crystal  method  cell volume per atom [Å^3/atom]  lab value
fcc Pb  BEEF-vdW  33.2  volume = 30.33 Å³/atom (diffraction)